Calculated properties

| formula | symmetry | method | result | measured |
|---|---|---|---|---|
| stannite Cu2HgSnS4 | - | HSE06 hybrid DFT | calculated lowest direct bandgap 0.80 eV; density ρ 5.52 g/cc; E_hull (compound itself excluded from the hull) -19 meV per atom | band gap 0.83 eV (powder, UV/Vis/NIR diffuse reflectance), density 5.646 g/cm³ (stannite, 300 K, X-ray) |
| RbIBrCl | P21/m, No. 11 | r2SCAN+rVV10 | ΔHf -1.17 eV atom⁻¹ | - |